Calculated properties

formula & space group & case & lab value & method & remark & result \\
\hline
Ti$_4$BN$_3$ & Pm$\bar{3}$m, #221 & - & - & PET-OMAD-S (machine-learned potential) & - & VRH shear modulus G 166.9 GPa; VRH Young's modulus 408.2 GPa; elastic constant C$_{11}$ 520.8 GPa; elastic constant C$_{12}$ 107.9 GPa; elastic constant C$_{44}$ 144.8 GPa; Poisson's ratio (Voigt–Reuss–Hill average) 0.223 \\
ordered HgS$_{0.25}$Se$_{0.5}$Te$_{0.25}$ & P$\bar{4}$m2, #115 & - & - & r2SCAN & without LO-TO splitting & ω$_{max}$(Γ) 220 cm-1 \\
Bi$_2$S$_2$Se & R$\bar{3}$m, #166 & - & - & mBJ & - & average electron effective mass 0.26 m_0 \\
Ti$_4$CN$_2$ & I$\bar{4}$m2, #119 & - & - & SOGGA & - & mean atomic volume 10.7 Å³/atom \\
Sc2GeSb & R-3m & on the lattice of Sc2SnSb & - & r2SCAN & - & lowest Γ-point phonon frequency excluding acoustic modes (imaginary reported as negative) 102.5 cm-1 \\
Zr$_5$Hg & P4/mmm, #123 & at the lattice parameters of Zr$_5$Zn & - & MACE-MPA-0 (machine-learned potential) & without LO-TO splitting & ω$_{max}$(Γ) 179 cm-1 \\
wurtzite GaAs & P6$_3$mc, #186 & under biaxial strain of -1.5% in the (11$\bar{2}$0) plane & GaAs (P63mc): highest zone-centre phonon = 267 cm⁻¹ (nanostructure, Raman scattering at room temperature) & Tersoff (force field) & without LO-TO splitting & ω$_{max}$(Γ) 358 cm-1 \\
NaLiSnO3 & C2 & - & - & PBEsol & - & mean atomic volume 13.5 Å³/atom \\
CsMgH$_3$ & R$\bar{3}$m, #166 & - & - & HSE06 & - & theoretical electronic band gap 3.66 eV \\
NbCu$_3$ & I4/mmm, #139 & - & - & OFR2 & - & formation energy 0.08 eV/atom \\
ZrFe$_5$O$_3$ & P31m, #157 & at the lattice parameters of ZrTi$_5$O$_3$ & - & PBEsol+SOC & - & density of states within about 0.2 eV of the Fermi energy 0.728 states/eV per atom; highest spin moment of any atom 2.894 μB; largest orbital moment magnitude on any atom 0.071 μB \\
Ba$_2$GeO$_4$ & I4/mmm, #139 & - & Ba2GeO4 (orthorhombic, Pnma): refractive index = 1.87 (at 589 nm, greatest principal value) & r2SCAN & - & lowest Γ-point phonon frequency excluding acoustic modes (imaginary reported as negative) 104.2 cm-1; mean electronic dielectric constant ε$_∞$ 4.144; orientationally averaged refractive index in the long-wavelength limit 2.036; optical birefringence (extraordinary minus ordinary) -0.029 \\
Fr2AsOCl5 & I4mm & - & - & PBEsol & - & formation energy -1.26 eV/atom \\
Ba$_2$MgF$_6$ & I4/mmm, #139 & - & - & PBEsol+D3 & - & lowest Γ-point phonon frequency excluding acoustic modes (imaginary reported as negative) 80.01 cm-1 \\
MgCuZn$_2$Se$_4$ & I$\bar{4}$2m, #121 & - & - & r2SCAN & - & mean atomic volume 23.0 Å³/atom \\
NiAu$_3$Al$_8$ & Pm$\bar{3}$m, #221 & - & - & MS-B86bl & - & mean atomic volume 17.4 Å³/atom \\
LuInSe2 & R3m & - & - & DSH+SOC & - & theoretical electronic band gap 1.14 eV \\
Mg$_2$SnPbPAs$_3$ & P1, #1 & - & - & LAK & - & mean atomic volume 28.7 Å³/atom \\
V$_2$MoFe & Fm$\bar{3}$m, #225 & - & - & r2SCAN & - & mean atomic volume 12.9 Å³/atom \\
Rb$_2$SeI$_4$ & I4/mmm, #139 & - & - & RPA@r2SCAN & - & formation energy -1.11 eV/atom \\
TiVC & I4$_1$md, #109 & - & - & optB86b-vdW & - & mean atomic volume 11.8 Å³/atom \\
delafossite LaCuO$_2$ & - & +3% [11$\bar{2}$0] uniaxial strain & unstrained LaCuO2 (3-layer polytype, R-3m): highest zone-centre phonon = 652 cm⁻¹ (powder, Raman) & LDA & without LO-TO splitting & ω$_{max}$(Γ) 674 cm-1 \\
ordered TaSnS$_{3.5}$Se$_{0.5}$ & P3m1, #156 & +1.5% [11$\bar{2}$0] uniaxial strain, lateral dimensions fixed & - & r2SCAN+SOC & - & density of states within about 0.4 eV of the Fermi energy 0.315 states/eV per atom \\
Ba2SrLa3N3O3 & Cm & - & - & r2SCAN & - & mean Ba–neighbor distance (6 nearest neighbors) 2.823 Å; mean Sr–neighbor distance (6 nearest neighbors) 2.719 Å \\